Simulation summary

* MnNi3 [Pmmm]: MACE-MPA-0 (machine-learned potential) volume 11.5 Å³ per atom; vs experiment: MnNi3 (Pm-3m): volume 11.60 Å³/atom (diffraction)
* InGa2N2Sb [I-4m2]: DFT (PBEsol) volume 17.7 Å³ per atom